DFT results

Ni2PrPt3 (P6/mmm) by r2SCAN, at 300 K with vibrations -> equilibrium volume at 300 K (r2SCAN + phonons) 16.80 Å³/atom
RhTeBr (Pnma) by r2SCAN, at 300 K with vibrations -> equilibrium volume at 300 K (r2SCAN + phonons) 25.30 Å³/atom
Hf4Al3 (P6/mmm) by r2SCAN, at 300 K with vibrations -> equilibrium volume at 300 K (r2SCAN + phonons) 19.21 Å³/atom
BMgPd6Sn (F-43m) by r2SCAN, at 300 K with vibrations -> equilibrium volume at 300 K (r2SCAN + phonons) 15.10 Å³/atom
OsSbTa (F-43m) by r2SCAN, at 300 K with vibrations -> equilibrium volume at 300 K (r2SCAN + phonons) 19.90 Å³/atom
half-Heusler MgNiSb by r2SCAN, at 300 K with vibrations -> equilibrium volume at 300 K (r2SCAN + phonons) 18.56 Å³/atom
Dy2Ga3Pt4 (Cmce) by r2SCAN, at 300 K with vibrations -> equilibrium volume at 300 K (r2SCAN + phonons) 17.91 Å³/atom
zinc-blende MgSe (F-43m) by r2SCAN+rVV10, at 300 K with vibrations -> equilibrium volume at 300 K (r2SCAN + phonons) 26.22 Å³/atom
F6Li2Zr (P-31m) by r2SCAN, at 300 K with vibrations -> equilibrium volume at 300 K (r2SCAN + phonons) 11.26 Å³/atom; vs expt.: volume 11.09 Å³/atom (diffraction)
AsMoP (Cmc21) by r2SCAN, at 300 K with vibrations -> equilibrium volume at 300 K (r2SCAN + phonons) 15.95 Å³/atom
CsKNa2Te2 (P4mm) by r2SCAN+rVV10, at 300 K with vibrations -> equilibrium volume at 300 K (r2SCAN + phonons) 38.31 Å³/atom
Li2SiF6 (P321) by r2SCAN, at 300 K with vibrations -> equilibrium volume at 300 K (r2SCAN + phonons) 10.01 Å³/atom
OV (Pmmn) by r2SCAN, at 300 K with vibrations -> equilibrium volume at 300 K (r2SCAN + phonons) 9.84 Å³/atom; vs expt.: OV (Fm-3m): volume 8.74 Å³/atom (diffraction)
DyGa2Pt3 (P63/mmc) by r2SCAN, at 300 K with vibrations -> equilibrium volume at 300 K (r2SCAN + phonons) 17.23 Å³/atom
Heusler HoInPd2 by r2SCAN, at 300 K with vibrations -> equilibrium volume at 300 K (r2SCAN + phonons) 19.20 Å³/atom
CdMg2Pb2Pd5 (R3m) by r2SCAN, at 300 K with vibrations -> equilibrium volume at 300 K (r2SCAN + phonons) 17.95 Å³/atom